AuGaSeTe, freestanding sheet; PBEsol; avg. NN distance rNN 2.527 Å; distance between the outermost atomic planes 4.318 Å; lattice constant a 4.141 Å; mean distance between the gold site and the 4 closest atoms 2.468 Å
As2OTe2 in No. 129, at p = 6 GPa; SCAN (remark: doubtful); density of states within about 0.2 eV of the Fermi energy 0.124 states/eV per atom
K2Li8TaNbO10 in No. 1, biaxially strained by +1.6% in the (010) plane, cell otherwise fixed; LDA (remark: doubtful); conduction-band effective mass 5.38 m₀
BaCu2Se2 in No. 139; PBE; mean atomic volume 21.9 Å^3/atom; vs lab value: volume 21.52 Å³/atom (diffraction)
Cs2TlBiF6 in No. 225; SevenNet-l3i5 (machine-learned potential); formation enthalpy -2.51 eV/atom
Pt5Al3 in Pbam, +2.4% biaxial strain in the (001) plane; MEAM (force field); mean atomic volume 14.6 Å^3/atom
Hf2ZrSiO8 in No. 6; HSE06; calculated electronic band gap 5.64 eV
In2AlAs3 in No. 119, [110] axis strained uniaxially by -1%; MACE-MPA-0 (machine-learned potential); lowest ω_opt(Γ) (< 0 if imaginary) 55.83 1/cm
Cd3Al2SnO8 in No. 8; PBEsol (remark: doubtful); hole effective mass mh* harmonically averaged over directions 4.300 m₀
hexagonal Laves phase ScFe2 in No. 194; PBE; ρ 6.192 g/cm3; avg. NN distance rNN 2.589 Å; lattice constant a 4.907 Å; lattice constant c 8.057 Å; mean distance between the scandium site and the 16 closest atoms 2.913 Å; vs lab value: a = 4.974, c = 8.135 Å (300 K, powder XRD)
In3PSb2 in I4/mmm, -0.8% uniaxial strain along [001]; PBE; density of states within about 0.2 eV of the Fermi energy 0.612 states/eV per atom; strain-induced change in total energy 0.384 meV per atom; uniaxial stress (tension positive) -0.565 GPa
rubidium tetrafluoroaluminate in No. 59; PET-MAD-S 1.6 (machine-learned potential); mean atomic volume 13.6 Å^3/atom; vs lab value: volume 13.51 Å³/atom (diffraction)
Nb2CrSe4 in No. 12, [100] axis strained uniaxially by -1%; PBEsol (remark: doubtful); density of states within about 0.2 eV of the Fermi energy 0.870 states/eV per atom; strain-induced change in total energy 0.947 meV per atom; uniaxial stress (tension positive) -1.605 GPa
Ba2SnTiO6 in No. 99; HSE06; calculated electronic band gap 3.76 eV
strontium tungstate in No. 141; r2SCAN; Voigt–Reuss–Hill shear modulus 23.17 GPa; polycrystalline Young's modulus (Hill) 62.45 GPa; elastic modulus C11 132.7 GPa; elastic modulus C12 24.18 GPa; elastic modulus C13 38.76 GPa
CsCu2Cl3 in No. 63; PBEsol; mean atomic volume 25.5 Å^3/atom; vs lab value: volume 26.32 Å³/atom (diffraction)
PbCdTe2 in No. 166; LDA; density of states within about 0.2 eV of the Fermi energy 0.152 states/eV per atom; Fermi-surface average of vF 5.182 10⁵ m/s
In2SbF in P-6m2, at 1 GPa; rev-vdW-DF2; lattice constant a 3.277 Å; lattice constant c 20.50 Å; ρ 6.450 g/cm3; avg. NN distance rNN 2.837 Å; d_min(In–first shell) 2.407 Å; longest In–X distance (X = first-shell neighbor) 3.278 Å
hcp ruthenium metal in No. 194, at p = 4 GPa; r2SCAN; density of states within about 0.2 eV of the Fermi energy 0.748 states/eV per atom; Fermi-surface average of vF 6.952 10⁵ m/s
H2TiTeO6 in No. 148; MACE-MPA-0 (machine-learned potential); formation enthalpy -1.48 eV/atom
CsInO2 in P63/mmc; WC; calculated electronic band gap 2.12 eV
NaLiH2 in No. 123; PET-OMAD-S+D3(BJ) (machine-learned potential); formation enthalpy -0.32 eV/atom
niobium phosphide in No. 109, ε_biax = -1.5% in the (100) plane; PET-MAD-S 1.6+D3(BJ) (machine-learned potential); strain-induced change in total energy 6.471 meV per atom; mean in-plane normal stress in the tension-positive convention -4.484 GPa
ZrTi3O8 in C222, +2.4% shear strain between [100] and [010]; PBE; d_min(Zr–first shell) 2.059 Å; longest Zr–X distance (X = first-shell neighbor) 2.127 Å
Pt2InP in No. 31, [001] axis strained uniaxially by +1%; PBEsol; density of states within about 0.2 eV of the Fermi energy 0.309 states/eV per atom; strain-induced change in total energy 0.730 meV per atom; uniaxial stress (tension positive) 1.360 GPa
NbMo3N4 in No. 187, ε_biax = +1% in the (0001) plane; PBE; mean atomic volume 10.4 Å^3/atom
Ga2PN in P-4m2, at 2 GPa; WC; lowest ω_opt(Γ) (< 0 if imaginary) 120.1 1/cm
AgCu2Sn in No. 216; PET-OMAD-S (machine-learned potential); elastic modulus C11 93.89 GPa; elastic modulus C12 115.9 GPa; elastic modulus C44 25.15 GPa
Cd2AsCl in No. 160, ε_biax = +0.8% in the (0001) plane; WC (remark: without LO-TO splitting); highest phonon wavenumber at q = 0 (without LO–TO splitting) 207 1/cm
indium monotelluride in No. 194, biaxially strained by -3.6% in the (0001) plane, cell otherwise fixed; PBE+D3(BJ); lowest ω_opt(Γ) (< 0 if imaginary) 21.12 1/cm
simple cubic germanium in No. 221; PW91; calculated electronic band gap 0.00 eV
CsNiCl3-type caesium cadmium bromide, [0001] axis strained uniaxially by +1%; PBE+D3(BJ); calculated electronic band gap 2.88 eV; vs lab value: unstrained CsCdBr3 (P63/mmc): optical gap 4.1 eV (experimental value quoted from earlier work)